First-principles data

| Formula | Symmetry | Functional | Result | experiment |
|---|---|---|---|---|
| ordered GaP0.5As0.25Sb0.25 | R3m, #160 | PBE | polycrystalline shear modulus in the Voigt-Reuss-Hill approximation 37.03 GPa; Young's modulus (Voigt–Reuss–Hill average) 92.36 GPa; elastic stiffness c11 113.0 GPa; elastic stiffness c12 39.98 GPa; elastic stiffness c13 28.23 GPa; elastic stiffness c33 129.0 GPa | - |
| CdZn5Se3Te3 | P3m1, #156 | PET-OMAD-S+D3(BJ) (machine-learned potential) | polycrystalline shear modulus in the Voigt-Reuss-Hill approximation 21.20 GPa; Young's modulus (Voigt–Reuss–Hill average) 56.58 GPa; elastic stiffness c11 84.08 GPa; elastic stiffness c12 44.36 GPa; elastic stiffness c13 36.32 GPa; elastic stiffness c33 112.2 GPa | - |
| Pt2GaSb | Pmn21 | SevenNet-0 (machine-learned potential) | polycrystalline shear modulus in the Voigt-Reuss-Hill approximation 19.26 GPa; Young's modulus (Voigt–Reuss–Hill average) 54.94 GPa; νH 0.426; longitudinal sound velocity vl (polycrystalline) 3.379 km/s; isotropic aggregate VS 1.212 km/s; Debye temperature ΘD from the average sound velocity 155.2 K | - |
| WC-type vanadium nitride | - | PET-OMat-S (machine-learned potential) | polycrystalline shear modulus in the Voigt-Reuss-Hill approximation 258.6 GPa; Young's modulus (Voigt–Reuss–Hill average) 621.5 GPa; elastic stiffness c11 680.9 GPa; elastic stiffness c12 155.0 GPa; elastic stiffness c13 147.8 GPa; elastic stiffness c33 884.0 GPa | VN (Fm-3m): shear modulus 159 GPa (isotropic average); VN (NaCl type, Fm-3m): Young's modulus 357 GPa |
| In2Ga2AsBi3 | R3m, #160 | PBE+D3(BJ) | polycrystalline shear modulus in the Voigt-Reuss-Hill approximation 15.49 GPa; Young's modulus (Voigt–Reuss–Hill average) 41.31 GPa; elastic stiffness c11 62.85 GPa; elastic stiffness c12 36.82 GPa; elastic stiffness c13 23.61 GPa; elastic stiffness c33 77.91 GPa | - |
| PdPtCo2O4 | C2/m | SevenNet-l3i5 (machine-learned potential) | polycrystalline shear modulus in the Voigt-Reuss-Hill approximation 43.68 GPa; Young's modulus (Voigt–Reuss–Hill average) 123.5 GPa | - |
| NiPtAu2 | P-6m2, #187 | MACE-MPA-0 (machine-learned potential) | polycrystalline shear modulus in the Voigt-Reuss-Hill approximation 42.46 GPa; Young's modulus (Voigt–Reuss–Hill average) 117.7 GPa; elastic stiffness c11 257.8 GPa; elastic stiffness c12 161.2 GPa; elastic stiffness c13 118.7 GPa; elastic stiffness c33 246.0 GPa | - |
| antifluorite distrontium silicide | - | r2SCAN+D3(BJ) | polycrystalline shear modulus in the Voigt-Reuss-Hill approximation 20.12 GPa; Young's modulus (Voigt–Reuss–Hill average) 50.07 GPa; elastic stiffness c11 72.03 GPa; elastic stiffness c12 12.98 GPa; elastic stiffness c44 15.49 GPa | - |
| wurtzite gallium nitride | P63mc, #186 | AM05 | polycrystalline shear modulus in the Voigt-Reuss-Hill approximation 109.3 GPa; Young's modulus (Voigt–Reuss–Hill average) 274.3 GPa; elastic stiffness c11 345.1 GPa; elastic stiffness c12 123.9 GPa; elastic stiffness c13 89.14 GPa | shear modulus 121 GPa (hexagonal, Voigt average of measured single-crystal stiffnesses), Young's modulus 287 GPa (wurtzite), C11 373 GPa (wurtzite, 300 K), C12 129.2 GPa (wurtzite, single crystal, 303 K, resonant ultrasound spectroscopy with laser-Doppler interferometry), C13 106 GPa (single crystal, 300 K) |
| SnSi2 | P3m1 | GFN1-xTB (tight binding) | polycrystalline shear modulus in the Voigt-Reuss-Hill approximation 30.26 GPa; Young's modulus (Voigt–Reuss–Hill average) 78.89 GPa; elastic stiffness c11 107.9 GPa; elastic stiffness c12 42.51 GPa; elastic stiffness c13 42.29 GPa; elastic stiffness c33 135.1 GPa | - |
| Mn2FeSb | F-43m, #216 | MACE-MPA-0 (machine-learned potential) | polycrystalline shear modulus in the Voigt-Reuss-Hill approximation 57.58 GPa; Young's modulus (Voigt–Reuss–Hill average) 149.1 GPa; elastic stiffness c11 151.6 GPa; elastic stiffness c12 105.8 GPa; elastic stiffness c44 104.8 GPa; νH 0.295 | - |
| rock-salt KCl | Fm-3m | PBE+D3(BJ) | polycrystalline shear modulus in the Voigt-Reuss-Hill approximation 11.06 GPa; Young's modulus (Voigt–Reuss–Hill average) 28.33 GPa; elastic stiffness c11 52.39 GPa; elastic stiffness c12 6.13 GPa; elastic stiffness c44 6.41 GPa | shear modulus 9.59 GPa (rock salt, single crystal, 298 K, Hill average of single-crystal elastic constants, ultrasonic pulse), Young's modulus 24 GPa (298 K, forged single crystal), C11 38.8 GPa (single crystal), C12 6.9 GPa (sylvite, single crystal, 298 K), C44 6.25 GPa (rocksalt) |